Simulation summary

With r2SCAN+rVV10, we obtain for PbAuScO5 (P212121) (no spin) a calculated minimum direct band gap of 1.61 eV.

With r²SCAN, we obtain for monoclinic Mg2BeO3 (Pm) a calculated minimum direct band gap of 5.11 eV.

With HSE06, we obtain for petzite (Ag3AuTe2) a calculated minimum direct band gap of 0.59 eV. In experiments on Ag3AuTe2 (I4132), the band gap is 0.58 eV (cubic petzite, powder, 300 K, UV-Vis-NIR diffuse reflectance).

With HSE06, we obtain for BaThZr2ON4 (P4/mmm) a calculated minimum direct band gap of 1.34 eV.

Calculations on triclinic CdBr2Cl3 (P1) (no spin) with r2SCAN+rVV10 yield a calculated minimum direct band gap of 1.43 eV.

With r2SCAN+rVV10, we obtain for monoclinic Ge3Se4 (C2/m) a calculated minimum direct band gap of 0.55 eV.

With r2SCAN+rVV10, we obtain for monoclinic Bi2ZnFeTe5 (P2/c) a calculated minimum direct band gap of 0.34 eV.

With r2SCAN+U, we obtain for orthorhombic CdFeInO4 (Imma) a calculated minimum direct band gap of 1.83 eV.

Calculations on monoclinic AlSiNSeF2 (Pm) with r2SCAN+rVV10 yield a calculated minimum direct band gap of 2.93 eV.

With HSEsol, we obtain for cubic Cs2CuGaCl6 (Fm-3m) a calculated minimum direct band gap of 1.32 eV, a calculated energy gap including spin-orbit interaction of 1.31 eV, a crystal density of 4.18 g/cm³ and an E_hull (compound itself excluded from the hull) of 85 meV atom⁻¹.

Calculations on Ag3PO4 (C2/c) (no spin) with r2SCAN+rVV10 yield a calculated minimum direct band gap of 1.28 eV.

Calculations on rhombohedral SrNi4O8 (R-3m) with HSE06 yield a calculated minimum direct band gap of 1.71 eV, a crystal density of 4.54 g/cm³ and an E_hull (compound itself excluded from the hull) of 99 meV atom⁻¹.